Calculations on CrVMoNbC2 [#99] with vdW-DF3-opt1 yield a density of states within about 0.2 eV of the Fermi level of 0.530 states/eV per atom.
With optPBE-vdW, we obtain for the tantalum tungsten molybdenum carbide Ta2WMo2C5 [#156] a density of states within about 0.2 eV of the Fermi level of 0.443 states/eV per atom.
Calculations on ordered CdS0.2Te0.8 [#119] with r²SCAN (remark: without LO-TO splitting) yield a highest zone-center phonon frequency of 231 cm-1.
With MACE-MPA-0 (machine-learned potential), we obtain for paramontroseite VO2 ((001) plane strained biaxially by -2%) an energy relative to the unstrained cell of 6.943 meV/atom and a mean in-plane stress, positive in tension of -3.148 GPa.
With HSE03, we obtain for ordered NbTaSi0.25Ge0.75 [#38] a volume of 17.0 Å³/atom.
With HSE, we obtain for the rubidium lithium phosphide RbLi2P [#166] a theoretical band gap of 1.27 eV.
Calculations on AuRbSeO2 [#15] with r²SCAN+D3(BJ)-ATM yield a hole mass (harmonic mean over directions) of 2.220 m_e.
With BEEF-vdW, we obtain for CsHS3 [P21] a mean electron effective mass of 1.24 m_e.
Calculations on AlGa3B3N7 [#160] (at a pressure of 12 GPa) with PET-OMAD-S (machine-learned potential) yield a mean lattice thermal conductivity at 300 K of 32.73 W/(m K), a lattice thermal conductivity across the c axis at 300 K of 31.14 W/(m K), a lattice thermal conductivity along the c axis at 300 K of 35.93 W/(m K) and a mean lattice thermal conductivity at 300 K with a single isotope of each element of 33.75 W/(m K).
With r²SCAN, we obtain for Na4Sn2Se3STe2 [P1] (remark: without LO-TO splitting) a highest zone-center phonon frequency of 365 cm-1.
Calculations on cubic SnBaO3 [#221] with DFT-LDA (remark: doubtful: the result may owe much to the strain of another method's geometry) yield a theoretical band gap of 0.64 eV. When SnBaO3 (Pm-3m) is measured, the band gap is 3.0 eV (perovskite, approximate).
Calculations on BC8 Si (uniaxial [001] strain of +1.5%) with GFN1-xTB (tight binding) yield a theoretical band gap of 0.00 eV. Experiment gives unstrained Si (Ia-3) a band gap of 0.03 eV (far-infrared transmission).
With HSE12s, we obtain for MgTiPtIr intermetallic [#216] (remark: without LO-TO splitting) a highest zone-center phonon frequency of 335 cm-1.
With HSE, we obtain for Sc3ZnAl2 intermetallic [#123] a formation energy of -0.48 eV/atom.
Calculations on scheelite ZrGeO4 with GGA-PBEsol yield a static dielectric constant of 18.9.
With optPBE-vdW, we obtain for the zirconium titanium tantalum germanide ZrTi2TaGe2 [#99] a volume of 17.4 Å³/atom.